Calculated properties

## OsFe3B4 (Pm), under biaxial strain of -1% in the (001) plane
PBE results
volume: 9 Å³/atom

## ordered Ge0.5Si0.5C (P3m1)
PBE results
mean electron effective mass: 0.36 m_e

## Sr2RhO4 (I4/mmm), at 10 GPa
PBEsol results
volume: 13 Å³/atom

## SnTe, 2D form, -0.75% in-plane uniaxial strain perpendicular to the shortest lattice vector
PBE results
energy relative to the unstrained cell: 0.337 meV/atom
uniaxial stress, positive in tension: -0.239 N/m

## Nb2MnSi6 (C222)
r2SCAN results
density of states within about 0.2 eV of the Fermi level: 0.240 states/eV per atom
spin polarisation near the Fermi level: -40.47 %
largest spin moment on one atom: 1.807 μB

## LuTaO4 (I-4m2)
MACE-MPA-0+D3(BJ) (machine-learned potential) results
formation energy: -3.5 eV/atom

## PbHgTe2 (P3m1)
r2SCAN+rVV10 results
volume: 40 Å³/atom

## LaSH (P4/nmm)
SevenNet-0 (machine-learned potential) results
volume: 18 Å³/atom

## TaVS5 (Pmm2), +1.5% shear strain between [100] and [010]
PBE+D3(BJ) results
mean distance to the nearest neighbour: 2.237 Å
shortest distance from Ta to its first shell of neighbours: 2.342 Å
longest distance from Ta to its first shell of neighbours: 2.395 Å

## KLaSn2O6 (P4/mmm), -3% [001] uniaxial strain
PBEsol results
energy relative to the unstrained cell: 10.96 meV/atom
uniaxial stress, positive in tension: -8.836 GPa

## Sc4YN5 (I4/mmm)
BLYP results
volume: 13 Å³/atom

## KScPb2O6 (Amm2), at 4 GPa
r2SCAN results
remark: doubtful
density of states within about 0.2 eV of the Fermi level: 0.019 states/eV per atom

## Ga2AlAs3 (I-4m2)
revPBE results
formation energy: -0.4 eV/atom

## Cs6OBr4 (R-3c)
LDA results
volume: 38 Å³/atom

## tetragonal NaNbO3 (P4/mbm)
HSE06@PBE results
calculated band gap: 3.6 eV
measured: NaNbO3 (orthorhombic perovskite, Pbcm): band gap = 3.45 eV

## ordered Sn0.75Ge0.25O2 (Immm), +0.75% [010] uniaxial strain
PBE results
energy relative to the unstrained cell: 0.500 meV/atom
uniaxial stress, positive in tension: 2.060 GPa

## MnPt3Ni2 (P2/m)
PET-OMat-S (machine-learned potential) results
remark: without LO-TO splitting
highest zone-center phonon frequency: 260 cm-1

## rock-salt TiN
CHGNet 0.3.0 (machine-learned potential) results
shear modulus (Hill average): 73.66 GPa
Young's modulus (Hill average): 201.3 GPa
elastic constant C11: 389.8 GPa
elastic constant C12: 182.9 GPa
elastic constant C44: 58.51 GPa
Poisson's ratio (Hill average): 0.367
measured: shear modulus = 176.2 GPa, Young's modulus = 450 GPa (298 K), C11 = 625 GPa (cubic), C12 = 171 GPa (cubic), C44 = 163 GPa (cubic), Poisson's ratio = 0.22

## LiCrS2 (C2/m), +1% uniaxial strain along [001]
PBEsol results
net magnetic moment: 0.0 μB/atom

## Pb3S2Se (P-3m1)
PET-OMat-S (machine-learned potential) results
elastic constant C44: 39.35 GPa
Poisson's ratio (Hill average): 0.275
longitudinal speed of sound in a polycrystal: 3.273 km/s
transverse speed of sound in a polycrystal: 1.823 km/s
elastic Debye temperature: 198.9 K

## TaSbO5 (P2/m), -2.4% biaxial strain in the (001) plane
PBEsol results
volume: 12 Å³/atom

## HfSiC2 (P63mc)
PBEsol results
elastic constant C33: 267.7 GPa
elastic constant C44: 30.37 GPa
hole mass (harmonic mean over directions): 0.382 m_e

## SrTiO3 (R3m)
PBEsol results
mean electron effective mass: 0.65 m_e
measured: SrTiO3 (Pm-3m): electron mass = 1.8 mₑ (roughly, a density-of-states mass, at light doping, below 9 K, from the electronic specific heat, on Nb-doped single crystals)

## MgZn2O3 (I-4m2), under biaxial strain of +1.2% in the (001) plane
PBEsol results
energy relative to the unstrained cell: 0.984 meV/atom
mean in-plane stress, positive in tension: 1.099 GPa